r²SCAN predicts that HfTa2N4 (space group C2/m) has a mean atomic volume of 12.1 Å³/atom.

Experiment gives Mn2Sb2O7 (P3121) a volume of 11.81 Å³/atom (diffraction). r²SCAN predicts that pyrochlore Mn2Sb2O7 has a mean atomic volume of 11.9 Å³/atom.